MACE-MPA-0 (machine-learned potential) predicts that Ba2ZrTiO6 (P4/mmm) has a mean atomic volume of 14 A^3/atom. MACE-MPA-0 (machine-learned potential) predicts that tetragonal Fe5Si7 (I4mm, No. 107) has a mean atomic volume of 13 A^3/atom. PET-OMat-S (machine-learned potential) gives tetragonal GaRuMn2N (P4/mmm, No. 123) a mean atomic volume of 12 A^3/atom. MACE-MPA-0 (machine-learned potential) gives cubic In2La6C (Fm-3m, No. 225) (at 3 GPa) a mean atomic volume of 28 A^3/atom. DFT-PBEsol gives NaBaTeF (P4/nmm) a mean atomic volume of 27 A^3/atom. SevenNet-0 (machine-learned potential) gives orthorhombic BiSc5Se4 (Immm, No. 71) (-0.5% biaxial strain in the (001) plane) a mean atomic volume of 22 A^3/atom. DFT (r2SCAN) gives AuCu3-type uranium trialuminide (+0.75% uniaxial strain along [001]) (remark: not the ground state) a mean atomic volume of 20 A^3/atom. Experimentally, unstrained UAl3 (Pm-3m) has a volume of 19.23 Å³/atom (diffraction). DFT-PBEsol predicts that orthorhombic AlB4N5 (Imm2, No. 44) has a mean atomic volume of 7 A^3/atom. DFT (r2SCAN) predicts that YLuAl2O6 (P-3m1) has a mean atomic volume of 12 A^3/atom. PET-OMat-S (machine-learned potential) predicts that HfNb2In (P4/mmm) has a mean atomic volume of 20 A^3/atom. GFN1-xTB (tight binding) predicts that trigonal GeSn11 (P31m, No. 157) has a mean atomic volume of 33 A^3/atom. hybrid DFT (HSE06) gives cubic nickel orthogermanate (Fd-3m, No. 227) (at 5 GPa) a mean atomic volume of 10 A^3/atom.